- Fe2Co (P-3m1), +2.4% biaxial strain in the (0001) plane, other dimensions held: WC density of states within about 0.2 eV of the Fermi energy 0.651 states/eV per atom, mean Fermi speed 4.133 10⁵ m/s, electron spin polarization in an energy window around EF -42.70 %, maximum site-projected spin moment 2.555 μ_B, magnetocrystalline anisotropy energy (MAE, easy axis positive) 0.048 meV per atom, Ku 0.668 MJ/m³
- Co₂SnTi (P4/mmm, #123), (001) in-plane biaxial strain of -0.5%: mBEEF density of states within about 0.2 eV of the Fermi energy 0.226 states/eV per atom, mean Fermi speed 5.275 10⁵ m/s, electron spin polarization in an energy window around EF 56.40 %, maximum site-projected spin moment 1.288 μ_B; vs observed: unstrained Co2SnTi (Fm-3m): ordered moment 1.03 μB (for Co, Moment per Co)
- HfPSe (Immm, #71): DFT (r2SCAN) density of states within about 0.2 eV of the Fermi energy 0.152 states/eV per atom
- CoGe₂Pb₃Sc₃ (P6̄2m, #189), constrained to the Sc₃CoGa₃Ge₂ lattice: hybrid DFT (HSE06) density of states within about 0.2 eV of the Fermi energy 0.444 states/eV per atom
- Y2Ag2In3 (C2/m): DFT (PBEsol) density of states within about 0.2 eV of the Fermi energy 0.471 states/eV per atom
- InPd₃ (Pm3̄m, #221): GW (G0W0@PBEsol) density of states within about 0.2 eV of the Fermi energy 0.889 states/eV per atom, mean Fermi speed 3.475 10⁵ m/s
- Al₂In (P3̄m1, #164): rSCAN density of states within about 0.2 eV of the Fermi energy 0.407 states/eV per atom, mean Fermi speed 13.55 10⁵ m/s
- ZrGaAl2 (P4/mmm): DFT (r2SCAN) density of states within about 0.2 eV of the Fermi energy 0.437 states/eV per atom, mean Fermi speed 7.184 10⁵ m/s, VRH shear modulus G 59.95 GPa, Young's modulus (Voigt–Reuss–Hill average) 151.6 GPa, c11 183.6 GPa, c12 83.87 GPa
- Ag₇Pb₃ (C2/m, #12), under 5 GPa pressure: r²SCAN+SOC density of states within about 0.2 eV of the Fermi energy 0.291 states/eV per atom
- CoCuP (F4̄3m, #216): DFT (r2SCAN) density of states within about 0.2 eV of the Fermi energy 0.775 states/eV per atom, mean Fermi speed 4.666 10⁵ m/s, VRH shear modulus G 61.68 GPa, Young's modulus (Voigt–Reuss–Hill average) 166.2 GPa, c11 247.5 GPa, c12 148.0 GPa
- Ag₇Cu (Fm3̄m, #225): vdW-DF3-opt1 density of states within about 0.2 eV of the Fermi energy 0.279 states/eV per atom
- Co₅W (Cmmm, #65), constrained to the MnCo₅ lattice: DFT (PBEsol) density of states within about 0.2 eV of the Fermi energy 1.306 states/eV per atom, electron spin polarization in an energy window around EF -15.93 %, maximum site-projected spin moment 0.876 μ_B
- Ir₃Ru₂ (I4/mmm, #139): MS-B86bl density of states within about 0.2 eV of the Fermi energy 0.830 states/eV per atom
- CoMo₅W₂ (Pmmm, #47): DFT (r2SCAN) density of states within about 0.2 eV of the Fermi energy 0.575 states/eV per atom, electron spin polarization in an energy window around EF 11.81 %, maximum site-projected spin moment 1.818 μ_B
- AgAl₄NiPtRh (Pmmm, #47): DFT (LDA) density of states within about 0.2 eV of the Fermi energy 0.368 states/eV per atom
- Ca₃Cd₂Ge₄ (C2/m, #12), constrained to the Ca₃In₂Ge₄ lattice: WC density of states within about 0.2 eV of the Fermi energy 0.345 states/eV per atom